orthorhombic Nb<sub>3</sub>TaAs<sub>2</sub>P<sub>2</sub> [Pmm2, #25], -3.6% biaxial strain in the (001) plane by r²SCAN => energy relative to the unstrained cell 51.52 meV/atom, mean in-plane stress, positive in tension -13.86 GPa
Mn<sub>2</sub>Zr Laves phase, no spin by DFT-LDA (remark: doubtful: it includes the strain energy of another functional's geometry) => energy relative to the ferromagnetic start -3.76 meV per Mn atom
rhombohedral ordered Hf<sub>0.75</sub>Zr<sub>0.25</sub>C [R-3m, #166], -2.25% uniaxial strain along [0001] by GGA-PBEsol => density of states within about 0.2 eV of the Fermi level 0.143 states/eV per atom
hexagonal YBe<sub>2</sub>N<sub>2</sub>Cl [P-6m2, #187] by GGA-PBE (remark: without LO-TO splitting) => top optical phonon 801 cm⁻¹
trigonal SiH [P-3m1, #164], -1% biaxial strain in the (0001) plane by HSE06@PBE => calculated band gap 2.69 eV
trigonal Zn<sub>2</sub>CdMgO<sub>4</sub> [P3m1, #156], P3m1 order with 20% unlike pairs by GGA-PBEsol => energy of formation -1.65 eV per atom
Mn<sub>2</sub>AsPS<sub>6</sub>, isolated sheet, +1.5% biaxial strain in its plane by HSE => largest spin moment on one atom 4.258 μB
monoclinic Al<sub>5</sub>Cu<sub>3</sub>Co [P2/m, #10] by SevenNet-0 (machine-learned potential) => lowest optical phonon at the zone centre (negative if imaginary) -101.1 cm⁻¹
trigonal AlInBN<sub>3</sub> [P3m1, #156] by HSE06@PBE => calculated band gap 1.15 eV
hexagonal ZrSiC<sub>2</sub> [P6<sub>3</sub>mc, #186] by GGA-PBEsol => lattice constant a 3.285 Å, lattice constant c 11.22 Å, density 4.539 g/cm³, mean distance to the nearest neighbour 1.972 Å, shortest distance from Si to its first shell of neighbours 1.902 Å, longest distance from Si to its first shell of neighbours 1.977 Å
NbHfO₄ [I-4m2] by GGA-PBEsol (remark: doubtful) => lattice constant c 10.15 Å
tetragonal SnTiBa<sub>2</sub>O<sub>6</sub> [P4/mmm, #123], at 2.5 GPa by DFT-LDA => volume 12.9 Å³ per atom
Pt2Pd2GeSi3 [Pm], at 15 GPa by GGA-PBEsol => volume 14.1 Å³ per atom
α-cesium lead bromide by MS2 => calculated smallest direct gap 1.867 eV
trigonal CSi<sub>3</sub> [P3m1, #156] by GFN1-xTB (tight binding) (remark: without LO-TO splitting) => top optical phonon 631 cm⁻¹
LiZn [Pm-3m] by RPBE => calculated band gap 0.00 eV
ordered Cd<sub>0.75</sub>Zn<sub>0.25</sub>Br<sub>2</sub>, isolated sheet, on the lattice of Cd3ZnCl8 by AM05 => electron affinity 2.98 eV
monoclinic Al<sub>2</sub>CaC<sub>2</sub> [P2/m, #10] by GGA-PBE => volume 14.8 Å³ per atom
zincblende zinc sulfide [F-43m, #216] by GGA-PBEsol => volume 19.1 Å³ per atom [observed: volume 19.84 Å³/atom (diffraction)]
ZnGeBr<sub>6</sub>, isolated sheet by GGA-PBEsol => calculated band gap 1.54 eV
tetragonal magnesium niobate (MgNb<sub>2</sub>O<sub>6</sub>) [P-42<sub>1</sub>m, #113] by GGA-PBEsol (remark: doubtful) => mean electron mass 1.26 electron masses
CdZnS2 [P3m1] by GGA-PBEsol => mean electron mass 0.14 electron masses
CoSbS [P213], -1.5% uniaxial strain along [001], other dimensions held by GGA-PBE => mean electron mass 3.11 electron masses
hexagonal Mg<sub>7</sub>Li [P-6m2, #187] by AM05 => volume 22.1 Å³ per atom
trigonal lithium hexafluoromanganate(IV) (Li<sub>2</sub>MnF<sub>6</sub>) [P-31c, #163], +4.5% uniaxial strain along [0001], other dimensions held by GGA-PBE => mean distance to the nearest neighbour 1.899 Å, shortest distance from Mn to its first shell of neighbours 1.838 Å, longest distance from Mn to its first shell of neighbours 1.838 Å
SnHfS<sub>2</sub>Se<sub>2</sub>, isolated sheet, +3% biaxial strain in its plane by DFT-LDA => density of states within about 0.2 eV of the Fermi level 0.178 states/eV per atom, energy relative to the unstrained cell 16.78 meV/atom, mean in-plane stress, positive in tension 2.124 N/m
CoNi2Cu2 [R3m] by DFT-LDA (remark: doubtful: it includes the strain energy of another functional's geometry) => energy of formation 0.04 eV per atom
Ba3SrSn4O12 [Pmm2], +1.2% uniaxial strain along [100] by GGA-PBEsol => energy relative to the unstrained cell 1.363 meV/atom, uniaxial stress, positive in tension 2.763 GPa
rhombohedral ZnNiNBr [R3m, #160] by PBE+D3(BJ) (remark: not the ground state) => energy of formation 0.16 eV per atom
α-quartz SiO2 [P3221] by LAK (remark: doubtful: it includes the strain energy of another functional's geometry) => energy relative to the Cc structure -12.90 meV/atom
tetragonal ZnMg<sub>5</sub>Se<sub>6</sub> [P4/mmm, #123] by r²SCAN => elastic constant C13 39.90 GPa, elastic constant C33 124.6 GPa, elastic constant C44 48.47 GPa
hexagonal ordered In<sub>0.5</sub>Ga<sub>0.5</sub>Te [P-6m2, #187] by SevenNet-0+D3(BJ) (machine-learned potential) => energy of formation -0.29 eV per atom